Computed values

Experimentally, BaTe4O9 (C2/c) has a volume of 16.88 Å³/atom (293 K, diffraction). When BaTe4O9 in C2/c is calculated with revPBE, the cell volume per atom is 19.4 Å3/atom.
When NbFeSb (F-43m) is measured, the band gap is 0.41 eV (room-temperature FTIR reflectance). When half-Heusler NbFeSb is calculated with r²SCANh, the calculated band-gap energy is 1.27 eV.
Experiment gives AgGaO2 (Pna21) a volume of 13.59 Å³/atom (293 K, diffraction). We ran revTPSS on α-AgGaO2 in R-3m and found that its cell volume per atom is 12.1 Å3/atom.
When ErPdBi (F-43m) is measured, the Young's modulus is 110 GPa (half-Heusler, polycrystal, PEM). We ran PBE0 on half-Heusler ErPdBi and found that its isotropic shear modulus is 44.9 GPa, its aggregate Young's modulus is 115 GPa, its isotropic Poisson's ratio is 0.285, its elastic constant C11 is 142 GPa, its elastic constant C12 is 63.3 GPa and its elastic constant C13 is 63.3 GPa.